Simulation summary

DFT-PBE predicts that P2TeO8 (Pnnm) (+1.5% biaxial strain in the (001) plane) has a lattice constant a of 7.145 Å, a lattice constant b of 7.873 Å, a lattice constant c of 5.176 Å, a density of 3.622 g/cm³, a mean distance to the nearest neighbour of 1.586 Å and a shortest distance from O to its first shell of neighbours of 1.457 Å.
DFT (r2SCAN) gives a freestanding sheet of Re1 S4 V1 a lattice constant a of 3.123 Å, a lattice constant b of 5.431 Å, a mean distance to the nearest neighbour of 2.346 Å, a height between the outermost atoms of 3.034 Å, a shortest distance from V to its first shell of neighbours of 2.338 Å and a longest distance from V to its first shell of neighbours of 2.347 Å.
DFT-PBEsol predicts that orthorhombic Al2 As1 Sb1 (Pmn2_1) has a lattice constant a of 4.191 Å, a lattice constant b of 8.399 Å, a lattice constant c of 5.896 Å, a density of 4.011 g/cm³, a mean distance to the nearest neighbour of 2.510 Å and a shortest distance from Sb to its first shell of neighbours of 2.636 Å.
DFT-PBE predicts that ZrTiGeSi3 (C2) has a lattice constant a of 5.027 Å, a lattice constant b of 8.598 Å, a lattice constant c of 5.086 Å, a density of 5.139 g/cm³, a mean distance to the nearest neighbour of 2.629 Å and a β of the conventional cell of 119.5 °.
DFT-PBE gives orthorhombic In3 Sn1 (Cmmm) (ε_biax = +1.5% in the (010) plane) a lattice constant a of 7.322 Å, a lattice constant b of 8.939 Å, a lattice constant c of 3.430 Å, a density of 6.852 g/cm³, a mean distance to the nearest neighbour of 3.359 Å and a shortest distance from In to its first shell of neighbours of 3.359 Å.
DFT-PBE gives TiFe (Pm-3m) (at 4 GPa) a lattice constant a of 2.934 Å, a density of 6.817 g/cm³, a mean distance to the nearest neighbour of 2.541 Å, a shortest distance from Ti to its first shell of neighbours of 2.541 Å, a longest distance from Ti to its first shell of neighbours of 2.541 Å and a change in volume of -1.995 %. In the lab, TiFe (bcc, Pm-3m) at ambient pressure shows a = 2.976 Å. In the lab, TiFe (CsCl type, Pm-3m) at ambient pressure shows a density of 6.5 g/cm³.
DFT-PBEsol predicts that monoclinic In1 N2 Sc1 (Cm) (uniaxial strain ε = -2.4% along [100]) has a lattice constant a of 13.76 Å, a lattice constant b of 3.258 Å, a lattice constant c of 6.485 Å, a density of 6.606 g/cm³, a mean distance to the nearest neighbour of 2.207 Å and a shortest distance from In to its first shell of neighbours of 2.221 Å.
DFT-PBEsol predicts that monoclinic Cd5 Mg1 Se5 Te1 (Cm) has a lattice constant a of 14.38 Å, a lattice constant b of 4.348 Å, a lattice constant c of 12.21 Å, a density of 5.331 g/cm³, a mean distance to the nearest neighbour of 2.628 Å and a β of the conventional cell of 115.1 °.
DFT-PBE gives tetragonal Fe8 Ni1 Si2 Tb1 (I4_1/amd) a lattice constant a of 9.960 Å and a lattice constant c of 6.192 Å.
PBE+D3(BJ) predicts that trigonal Se6 Sn2 Ta1 (P-3m1) (ε_biax = +3% in the (0001) plane) has a lattice constant a of 3.820 Å, a lattice constant c of 17.79 Å, a density of 6.589 g/cm³, a mean distance to the nearest neighbour of 2.707 Å, a shortest distance from Se to its first shell of neighbours of 2.669 Å and a longest distance from Se to its first shell of neighbours of 2.726 Å.
DFT-PBEsol gives monoclinic Al1 Ga1 O3 (Cm) (ε_biax = +2% in the (100) plane) a lattice constant a of 11.83 Å, a lattice constant b of 3.042 Å, a lattice constant c of 5.837 Å, a density of 4.729 g/cm³, a mean distance to the nearest neighbour of 1.836 Å and a shortest distance from Ga to its first shell of neighbours of 1.832 Å.
DFT-PBE gives trigonal Al2 Lu1 O6 Sc1 (P-3m1) a lattice constant a of 3.303 Å, a lattice constant c of 11.55 Å, a density of 5.627 g/cm³, a mean distance to the nearest neighbour of 1.931 Å, a shortest distance from Sc to its first shell of neighbours of 2.148 Å and a longest distance from Sc to its first shell of neighbours of 2.148 Å.
rev-vdW-DF2 gives monoclinic Br4 Mg1 Zn1 (P2/m) a lattice constant a of 6.233 Å, a lattice constant b of 3.797 Å, a lattice constant c of 6.582 Å, a density of 4.363 g/cm³, a mean distance to the nearest neighbour of 2.649 Å and a β of the conventional cell of 90.10 °.
r²SCAN+rVV10 predicts that orthorhombic C4 Ge1 Si3 (Pmm2) has a lattice constant a of 2.602 Å, a lattice constant b of 2.852 Å, a lattice constant c of 12.23 Å, a density of 3.749 g/cm³ and a mean distance to the nearest neighbour of 1.868 Å.
DFT-PBEsol gives monoclinic Ge5 Si3 Sn2 (C2) (uniaxial strain ε = -3% along [100]) a lattice constant a of 12.44 Å, a lattice constant b of 5.821 Å, a lattice constant c of 8.901 Å, a density of 4.854 g/cm³, a mean distance to the nearest neighbour of 2.432 Å and a shortest distance from Sn to its first shell of neighbours of 2.602 Å.
DFT-PBE predicts that rutile germanium dioxide (P4_2/mnm) (uniaxial strain ε = -1.5% along [001]) has a lattice constant a of 4.493 Å, a lattice constant c of 2.850 Å, a density of 6.039 g/cm³, a mean distance to the nearest neighbour of 1.878 Å, a shortest distance from Ge to its first shell of neighbours of 1.878 Å and a longest distance from Ge to its first shell of neighbours of 1.954 Å. As measured, unstrained GeO2 (tetragonal, P42/mnm) has a = 4.396, c = 2.863 Å and a density of 6.239 g/cm³ (298 K).
DFT-PBEsol gives K4HgAs2 (R-3m) a lattice constant a of 5.713 Å, a lattice constant c of 27.71 Å, a density of 3.223 g/cm³ and a mean distance to the nearest neighbour of 2.980 Å. Experimentally, K4HgAs2 (R-3m) has a = 5.763, c = 27.696 Å (diffraction).
DFT-PBE gives cubic Ag1 Al1 Cu2 (F-43m) (at 3 GPa) a lattice constant a of 6.036 Å, a density of 7.910 g/cm³, a mean distance to the nearest neighbour of 2.614 Å, a shortest distance from Al to its first shell of neighbours of 2.614 Å, a longest distance from Al to its first shell of neighbours of 2.614 Å and a change in volume of -2.399 %.
DFT-PBE predicts that Zn4S3Te (Cm) (at 6 GPa) has a lattice constant a of 14.37 Å, a lattice constant b of 3.877 Å, a lattice constant c of 6.672 Å, a density of 4.893 g/cm³, a mean distance to the nearest neighbour of 2.339 Å and a shortest distance from S to its first shell of neighbours of 2.291 Å.
DFT-PBEsol predicts that NbHfO4 (Cmmm) (at 8 GPa) has a lattice constant a of 6.706 Å, a lattice constant b of 6.823 Å, a lattice constant c of 3.070 Å, a density of 7.928 g/cm³, a mean distance to the nearest neighbour of 2.024 Å and a mean distance from the Nb site to its 6 nearest neighbours of 2.034 Å.
DFT-PBE gives α-molybdenum disilicide (I4/mmm) (ε_biax = +1.5% in the (110) plane) a lattice constant a of 3.232 Å, a lattice constant c of 7.987 Å, a density of 6.057 g/cm³, a mean distance to the nearest neighbour of 2.616 Å, a shortest distance from Mo to its first shell of neighbours of 2.616 Å and a longest distance from Mo to its first shell of neighbours of 2.681 Å. When unstrained MoSi2 (C11b, I4/mmm) is measured, a = 3.211, c = 7.825 Å. When unstrained MoSi2 (I4/mmm) is measured, the density is 6.1 g/cm³.
PBE+U gives orthorhombic Bi3 Ni2 O7 (Cmc2_1) a lattice constant a of 19.76 Å, a lattice constant b of 5.761 Å and a lattice constant c of 5.788 Å.
DFT-PBE gives rhombohedral lanthanum ferrite (ε_biax = -3% in the (0001) plane) a lattice constant a of 5.454 Å, a lattice constant c of 13.82 Å, a density of 6.795 g/cm³, a mean distance to the nearest neighbour of 2.060 Å, a shortest distance from La to its first shell of neighbours of 2.363 Å and a longest distance from La to its first shell of neighbours of 2.363 Å. In experiments on unstrained LaFeO3 (orthorhombic perovskite, Pbnm setting, Pnma), the density is 6.656 g/cm³ (X-ray density).
PBE+D3(BJ) gives trigonal Ga2 S2 Se1 (P-3m1) a lattice constant a of 3.681 Å, a lattice constant c of 9.577 Å, a density of 4.175 g/cm³ and a mean distance to the nearest neighbour of 2.319 Å.
DFT-PBE predicts that rhombohedral C2 Dy3 Mn6 Ni1 (R-3m) has a lattice constant a of 5.217 Å and a lattice constant c of 21.27 Å.
DFT-PBEsol predicts that monoclinic Al3 Ga1 N4 (Pm) (uniaxial strain ε = +3.6% along [100]) has a lattice constant a of 5.614 Å, a lattice constant b of 3.100 Å, a lattice constant c of 10.00 Å, a density of 3.943 g/cm³, a mean distance to the nearest neighbour of 1.908 Å and a shortest distance from N to its first shell of neighbours of 1.899 Å.
DFT-PBEsol predicts that a sheet of Hf2SSe2Te has a lattice constant a of 3.708 Å, a lattice constant b of 6.435 Å, a mean distance to the nearest neighbour of 2.619 Å, a height between the outermost atoms of 3.462 Å, a shortest distance from Hf to its first shell of neighbours of 2.517 Å and a longest distance from Hf to its first shell of neighbours of 2.880 Å.
DFT-PBE predicts that hexagonal N6 Ta5 (P6_3/mcm) (uniaxial strain ε = -0.5% along [11-20]) has a lattice constant a of 5.217 Å, a lattice constant c of 10.46 Å, a density of 13.36 g/cm³, a mean distance to the nearest neighbour of 2.152 Å, a shortest distance from N to its first shell of neighbours of 2.138 Å and a longest distance from N to its first shell of neighbours of 2.206 Å. In the lab, unstrained N6 Ta5 (hexagonal, P63/mcm) shows a = 5.213, c = 10.426 Å.
DFT-PBEsol gives rhombohedral Hf3 N5 Ti2 (R-3m) (ε_biax = -2.25% in the (0001) plane) a lattice constant a of 3.038 Å, a lattice constant c of 38.56 Å, a density of 11.34 g/cm³, a mean distance to the nearest neighbour of 2.165 Å, a shortest distance from N to its first shell of neighbours of 2.115 Å and a longest distance from N to its first shell of neighbours of 2.217 Å.
DFT-PBEsol gives VCoSi (Pnma) (+3% biaxial strain in the (001) plane) a lattice constant a of 6.068 Å, a lattice constant b of 3.625 Å, a lattice constant c of 6.607 Å, a density of 6.304 g/cm³, a mean distance to the nearest neighbour of 2.329 Å and a shortest distance from Co to its first shell of neighbours of 2.243 Å. Measurements on VCoSi (Pnma) find a = 5.941 Å (powder, Guinier X-ray diffraction, on the paper's own axes).
DFT-PBEsol gives Li2PbPBi (P4mm) a lattice constant a of 3.742 Å, a lattice constant c of 8.518 Å, a density of 6.420 g/cm³ and a mean distance to the nearest neighbour of 2.658 Å.
DFT-PBEsol predicts that hexagonal iron selenide (P6_3/mmc) (uniaxial strain ε = +0.75% along [1-100]) has a lattice constant a of 3.746 Å, a lattice constant c of 4.898 Å, a density of 7.564 g/cm³, a mean distance to the nearest neighbour of 2.463 Å, a shortest distance from Fe to its first shell of neighbours of 2.449 Å and a longest distance from Fe to its first shell of neighbours of 2.488 Å. Measurements on unstrained FeSe (NiAs type, P63/mmc) find a = 3.637, c = 5.958 Å. Measurements on unstrained FeSe (hexagonal, P63/mmc) find a density of 6.7 g/cm³ (298 K).